First-principles data

## Sr2MnSbO6 (I4/mmm)
r2SCAN meta-GGA results
maximum local magnetic moment: 3.29 μB
volume magnetization μ0M: 0.00 T
spin polarization ratio at the Fermi energy (absolute value): 0.0 %
energy gain of the FM state over the most stable alternative spin configuration: -5 meV per magnetic atom

## BiBO3 (P2_13)
HSE06 hybrid DFT results
total magnetic moment per atom: 0.00 Bohr magnetons per atom

## Hg4CdO5 (C2)
r2SCAN+rVV10 results
bulk elastic modulus: 45 GPa

## LuNi4In (F-43m)
DFT (PBE) results
ΔEf: -0.39 eV/atom

## KPbNbTcO6 (P4/nmm)
r2SCAN meta-GGA results
maximum local magnetic moment: 1.56 μB
volume magnetization μ0M: 0.00 T
energy gain of the FM state over the most stable alternative spin configuration: -127 meV per magnetic atom

## Be3SiB2 (Ia-3)
r2SCAN+rVV10 results
calculated density: 2.49 g/cm³
atomisation energy per atom: 4.91 eV/atom

## SrScO(BO3) (Pnma)
DD-r2SCANH with spin-orbit coupling results
bandgap difference (lowest direct − fundamental, DD-r2SCANH): 0.00 eV

## Mn4Si3C (P-43m)
r2SCAN meta-GGA results
cell volume per atom: 17.3 A^3/atom

## Fe(OH)3 (R3c)
r2SCAN+U results
cell volume per atom: 7.9 A^3/atom

## CaCu3O4 (Pm-3n)
r2SCAN meta-GGA results
cell volume per atom: 10.7 A^3/atom

## Cd2HfTiO6 (R3)
HSE06 hybrid DFT results
calculated direct gap Eg^dir: 4.07 eV

## Hf2Zr2Ga3 (P6/mmm)
r2SCAN meta-GGA results
total magnetic moment per atom: 0.00 Bohr magnetons per atom

## monoclinic ScOF (P2_1/c)
HSE06 hybrid DFT results
calculated VBM–CBM gap: 6.40 eV

## Ta (Fd-3m)
DFT (PBE) results
cell volume per atom: 18.9 A^3/atom
experiment: Ta (P-421m): volume 18.44 Å³/atom (295 K, diffraction)

## AgI (P63/mmc)
r2SCAN+D4 results
cell volume per atom: 28.9 A^3/atom
experiment: AgI (P6mm): volume 34.45 Å³/atom (diffraction)

## Cs2MnO3 (C2/m)
r2SCAN+U results
total magnetic moment per atom: 0.00 Bohr magnetons per atom